Calculated properties

compound, space group, system, expt., functional, remark, ionization potential [eV]
NaCl-type NaH, -, "(001) facet, 21.6 Å slab", -, r²SCAN, -, 4.41
Cd2SSe, No. 31, "(100) facet, 4.2 Å slab", -, HSE06@PBE, -, 6.47
InGaS3, No. 9, "(010) facet, 10.0 Å slab", -, rSCAN, -, 5.83
MgZnO2, Pmn21, "(100) surface, 9.8 Å film", -, HSE06@PBE, -, 7.23
Hf2TiSe6, No. 12, "isolated sheet, number of layers: 2", -, optB88-vdW, -, 5.62
rock-salt CaTe, -, "(001) facet, 15.7 Å slab", -, HSE, -, 5.08
GeSiO4, No. 20, "(110) facet, 5.0 Å slab", -, WC, -, 8.49
HfSeS, -, isolated sheet, -, GGA-PBEsol, -, 5.84
Pb3Se2Te, C2/c, "(010) surface, 13.2 Å film", -, GGA-PBEsol, -, 4.67
zinc-blende SiGe, F-43m, "(110) surface, 11.9 Å film, hydrogen-capped", -, GGA-PBEsol, -, 4.47
rutile GeO2, P42/mnm, "(001) surface, 5.8 Å film", -, GGA-PBEsol, -, 8.19
ThCl4, No. 141, "(110) facet, 14.9 Å slab", -, r2SCAN+rVV10, -, 8.53
InAl2BP4, P3m1, "(11-20) surface, 3.8 Å film", -, PBEsol+D3, -, 5.16
InN, No. 216, "(110) facet, 7.1 Å slab", -, PBE+D3(BJ), -, 5.26
MgCdO2, P4/mmm, "(110) surface, 9.2 Å film", -, GGA-PBE, -, 4.29
Cu2SnS3, No. 9, "(010) facet, 5.8 Å slab", "Cu2SnS3 (Cc): ionisation energy 5.18 eV (powder, photoemission yield spectroscopy)", GGA-PBE, -, 4.94
tetragonal LaOCl, -, "(101) facet, 14.2 Å slab", -, HSE06+D3(BJ)-ATM, -, 7.06
SbGaSe2Te, No. 8, "isolated sheet, 1L", -, DFT-LDA, doubtful, 4.93
wurtzite CdS, No. 186, "(11-20) facet, 8.3 Å slab", CdS (P63mc): ionisation energy 7.21 eV, GGA-PBEsol, -, 6.13
In2SeS, No. 186, "isolated sheet, number of layers: 2", -, PBE+D3(BJ), doubtful, 6.07
low quartz (SiO2), -, "(0001) facet, 9.1 Å slab", SiO2 (amorphous): ionisation energy 9.4 eV, HSE06@PBE, -, 9.76
Ga2BAs3, No. 44, "(100) facet, 7.6 Å slab", -, HSE, -, 5.35
CaCN2, No. 166, "(11-20) facet, 5.6 Å slab", -, GGA-PBE, -, 4.15
MgGeN2, No. 156, "(11-20) facet, 8.0 Å slab", -, HSE, -, 5.71